First-principles data

Q: What does DFT-PBEsol give for orthorhombic TaBi2VO10 (space group Amm2) (remark: doubtful)?
A: The D(E) averaged from about 0.4 eV below to about 0.4 eV above EF is 0.134 states/eV per atom.

Task: estimate the DFT-PBE result for RuCo2NiSi8 (space group C2/m) (+1% biaxial strain in the (010) plane) (remark: doubtful: the average over energy may be far from the value at the Fermi level itself, and can even change the other way).
Answer: D(E) averaged from about 0.4 eV below to about 0.4 eV above EF 0.376 states/eV per atom

Task: estimate the SCAN result for monoclinic ZrTaTi2Ge2Si6 (space group C2).
Answer: D(E) averaged from about 0.4 eV below to about 0.4 eV above EF 0.268 states/eV per atom

Q: What does DFT-PBE give for GePbCSn (space group P3m1) (remark: doubtful)?
A: The D(E) averaged from about 0.4 eV below to about 0.4 eV above EF is 0.339 states/eV per atom.

Task: estimate the DFT-PBE result for monoclinic ZrTiSiGe (space group Pm) (uniaxial strain ε = +0.8% along [010]).
Answer: D(E) averaged from about 0.4 eV below to about 0.4 eV above EF 0.403 states/eV per atom

Q: What does LDA+U give for NiO (space group P4/nmm)?
A: The D(E) averaged from about 0.4 eV below to about 0.4 eV above EF is 0.246 states/eV per atom, the degree of spin polarisation around EF is -0.16 % and the max. atomic spin moment ms is 1.652 μB.
In the lab, NiO (phase not stated) shows an ordered moment of 1.9 μB (for Ni, antiferromagnetic ordered phase).

Q: What does DFT-PBEsol give for monoclinic HfMo2N3 (space group C2/m) (C2/m ordering, 33% unlike pairs)?
A: The D(E) averaged from about 0.4 eV below to about 0.4 eV above EF is 0.343 states/eV per atom.

Task: estimate the DFT-PBE result for trigonal In4Ga4N3As5 (space group P3m1).
Answer: D(E) averaged from about 0.4 eV below to about 0.4 eV above EF 0.093 states/eV per atom

Q: What does DFT (r2SCAN) give for rhombohedral CaZr4O8 (space group R-3m)?
A: The D(E) averaged from about 0.4 eV below to about 0.4 eV above EF is 0.307 states/eV per atom.

Q: What does r2SCAN+rVV10 give for monoclinic Ti3SiSe8 (space group C2/m) (-2.4% biaxial strain parallel to (100))?
A: The D(E) averaged from about 0.4 eV below to about 0.4 eV above EF is 0.264 states/eV per atom.

Task: estimate the DFT (r2SCAN) result for orthorhombic WTiMo2Te8 (space group Pmm2).
Answer: D(E) averaged from about 0.4 eV below to about 0.4 eV above EF 0.394 states/eV per atom

Task: estimate the DFT-PBEsol result for orthorhombic MnFePtPd (space group Pmmm) (pressure: 10 GPa).
Answer: D(E) averaged from about 0.4 eV below to about 0.4 eV above EF 0.811 states/eV per atom and max. atomic spin moment ms 3.273 μB

Q: What does DFT-PBEsol give for Hf2ZrV2S10 (space group R3m) (remark: doubtful: the average over energy may be far from the value at the Fermi level itself, and can even change the other way)?
A: The D(E) averaged from about 0.4 eV below to about 0.4 eV above EF is 0.385 states/eV per atom.

Q: What does r2SCAN+D3(BJ) give for WMo2ReS8 (space group Cm) (-4.5% uniaxial strain along [010])?
A: The D(E) averaged from about 0.4 eV below to about 0.4 eV above EF is 0.194 states/eV per atom, the ΔE vs. the undeformed cell is 23.41 meV/atom and the axial stress under uniaxial loading (tensile positive) is -10.03 GPa.

Task: estimate the DFT (r2SCAN) result for monoclinic As4SeS (space group Pc) (pressure: 3 GPa).
Answer: D(E) averaged from about 0.4 eV below to about 0.4 eV above EF 0.298 states/eV per atom

Q: What does DFT-PBE give for Li8VO6 (space group R-3) (-1% biaxial strain in the (0001) plane) (remark: doubtful)?
A: The D(E) averaged from about 0.4 eV below to about 0.4 eV above EF is 0.234 states/eV per atom and the degree of spin polarisation around EF is 99.26 %.

Task: estimate the GFN1-xTB (tight binding) result for SbB7P8 (space group P-6m2).
Answer: D(E) averaged from about 0.4 eV below to about 0.4 eV above EF 0.231 states/eV per atom

Task: estimate the rev-vdW-DF2 result for monoclinic Sn2Te3S (space group Cm) ((010)-plane biaxial strain: +3%, cell clamped out of plane).
Answer: D(E) averaged from about 0.4 eV below to about 0.4 eV above EF 0.561 states/eV per atom, ΔE vs. the undeformed cell 11.55 meV/atom and direction-averaged in-plane stress σip (positive for tension) 1.932 GPa

Task: estimate the DFT-PBEsol result for Pt3CoSi4 (space group P21/m).
Answer: D(E) averaged from about 0.4 eV below to about 0.4 eV above EF 0.251 states/eV per atom

Task: estimate the DFT (LDA) result for monoclinic ZrTi2N3 (space group C2/m).
Answer: D(E) averaged from about 0.4 eV below to about 0.4 eV above EF 0.395 states/eV per atom

Q: What does DFT (LDA) give for orthorhombic NbMoSn2S8 (space group Pmm2)?
A: The D(E) averaged from about 0.4 eV below to about 0.4 eV above EF is 0.438 states/eV per atom.

Q: What does DFT (r2SCAN) give for monoclinic HfZrTi2Mo2N6 (space group Pm) (-1% biaxial strain parallel to (001))?
A: The D(E) averaged from about 0.4 eV below to about 0.4 eV above EF is 0.302 states/eV per atom, the ΔE vs. the undeformed cell is 3.223 meV/atom and the direction-averaged in-plane stress σip (positive for tension) is -4.684 GPa.

Q: What does DFT-PBE give for orthorhombic ReCoP (space group Pnma) (+2.25% [010]/[100] shear strain)?
A: The D(E) averaged from about 0.4 eV below to about 0.4 eV above EF is 0.810 states/eV per atom, the ΔE vs. the undeformed cell is 1.745 meV/atom and the stress in shear is 2.156 GPa.

Q: What does DFT-PBEsol give for C14 Laves phase TiFe2 (space group P63/mmc) (+1.2% uniaxial strain along [0001])?
A: The D(E) averaged from about 0.4 eV below to about 0.4 eV above EF is 1.189 states/eV per atom, the degree of spin polarisation around EF is -7.32 % and the max. atomic spin moment ms is 1.592 μB.
Experiment gives TiFe2 (P63/mmc) an ordered moment of 1.4 μB (for Fe, the largest, on the 6h site, at 4 K).